First-principles data

HSE06@PBE run on hafnium germanate (Cmmm) finished: theoretical smallest direct gap = 3.167 eV
revPBE run on In1 N3 Sc1 Y1 (P3m1) finished: theoretical smallest direct gap = 2.079 eV
GLLB-SC run on (010) alpha-tin(II) sulfide surface (Pnma), film thickness 6.0 Å finished: theoretical smallest direct gap = 1.812 eV; vs experiment: bulk SnS (orthorhombic puckered-layer (Pmcn), Pnma): smallest direct gap 1.28 eV (300 K, polarized reflection/transmission)
HSE06@PBE run on (10-10) WZ gallium(III) arsenide surface, film thickness 3.5 Å finished: theoretical smallest direct gap = 2.544 eV; vs experiment: bulk GaAs (F-43m): band gap 1.42 eV (298 K, direct)